First-principles data

We ran PBEsol+D3(BJ) on tetragonal Sb₂AlP₂As (#139) and found that its V/N is 20 Å3/atom.

We ran BEEF-vdW on tetragonal Sr₃Ga₂Cu₂O₅Se₂ (#139) (-0.5% uniaxial strain along [100]) and found that its V/N is 16 Å3/atom.

When orthorhombic CsTlPdSe₂ (#44) is calculated with LDA, the V/N is 28 Å3/atom.

When hexagonal Gd₆CoTe₂ (#189) (-3% uniaxial strain along [0001]) is calculated with MACE-MPA-0 (machine-learned potential), the V/N is 27 Å3/atom.

When rhombohedral In₄Al₃As₄P₃ (#160) is calculated with PET-OMAD-S (machine-learned potential), the V/N is 25 Å3/atom.

We ran PBEsol on Co3Ga (Pm-3m) (+1% biaxial strain in the (001) plane) and found that its V/N is 11 Å3/atom.

When Sr2Si3 (Cmcm) is calculated with PET-OMat-S (machine-learned potential), the V/N is 25 Å3/atom.

When trigonal Hg₂Cd₄S₃Se₃ (#156) (+1.6% biaxial strain in the (0001) plane) is calculated with PET-MAD-S 1.6 (machine-learned potential), the V/N is 28 Å3/atom.

We ran r²SCAN on monoclinic Hf₂ZrTiSi₄ (#6) (-3% uniaxial strain along [100]) and found that its V/N is 16 Å3/atom.

We ran PBEsol on monoclinic La₄Zr₃ScBi₂Sb₂ (#5) and found that its V/N is 28 Å3/atom.

When unstrained LaTaO4 (Cmc21) is measured, the volume is 13.61 Å³/atom (diffraction). We ran PBEsol on LaTaO4 (Cmc21) (-1.5% uniaxial strain along [100]) and found that its V/N is 13 Å3/atom.

When triclinic CdBiAsO₅ (#2) (+3% biaxial strain in the (001) plane) is calculated with PBEsol, the V/N is 15 Å3/atom.

When NiTlS (C2/m) is calculated with HSE06 (remark: doubtful: it relaxed to a cell whose proportions differ from the given one's by over 8%), the V/N is 22 Å3/atom.

We ran LDA on tetragonal InGa₂ (#139) and found that its V/N is 20 Å3/atom.

When Mo4WAl (C2/m) (-2% biaxial strain in the (001) plane) is calculated with PBEsol, the V/N is 15 Å3/atom.

We ran r²SCAN on trigonal PbHg₂Te₃ (#164) (at 2 GPa) and found that its V/N is 29 Å3/atom.

We ran r2SCAN+D3(BJ) on rhombohedral magnesium germanium nitride (#166) (+0.5% uniaxial strain along [1-100]) and found that its V/N is 9 Å3/atom.

When tetragonal Al₄NPAs₂ (#115) is calculated with PET-MAD-S 1.6 (machine-learned potential), the V/N is 18 Å3/atom.

When cubic Rb₂TaBr₆ (#225) is calculated with LDA, the V/N is 29 Å3/atom.

We ran HSE06 on orthorhombic WIr₂Co (#40) and found that its V/N is 13 Å3/atom.

When orthorhombic GeBrF₃ (#36) (at 3 GPa) is calculated with r2SCAN+rVV10, the V/N is 16 Å3/atom.

When MgTe2 (Pa-3) is measured, the volume is 28.89 Å³/atom (diffraction). We ran PBEsol on pyrite-type magnesium ditelluride and found that its V/N is 29 Å3/atom.

When orthorhombic NiIr₅ (#65) (+2% biaxial strain in the (001) plane) is calculated with r²SCAN, the V/N is 14 Å3/atom.

We ran mBEEF on BaMn2F6 (P-31m) (spins parallel) and found that its V/N is 17 Å3/atom.

We ran PBEsol on PdNi2CoIn2 (Cmmm) and found that its V/N is 17 Å3/atom.

When rhombohedral TiHf₂S₃Se₃ (#146) is calculated with r2SCAN+rVV10, the V/N is 23 Å3/atom.

When tetragonal W₂Fe₆SiGe₃ (#107) is calculated with PBEsol, the V/N is 12 Å3/atom.

When tetragonal Cr₁₃CoIr₂ (#123) is calculated with r²SCAN (remark: doubtful), the V/N is 13 Å3/atom.

We ran r²SCAN on RhB2 (Pmmn) and found that its V/N is 9 Å3/atom.

We ran r2SCAN+D3(BJ) on C2Cl16Si6 (P-1) (at 3 GPa) and found that its V/N is 21 Å3/atom.

Experimentally, HfCo2Sn (Fm-3m) has a volume of 15.03 Å³/atom (diffraction). When tetragonal HfCo₂Sn (#123) is calculated with PET-OMat-S (machine-learned potential), the V/N is 16 Å3/atom.

When La2AuHgSi2 (P-6m2) is calculated with r²SCAN, the V/N is 24 Å3/atom.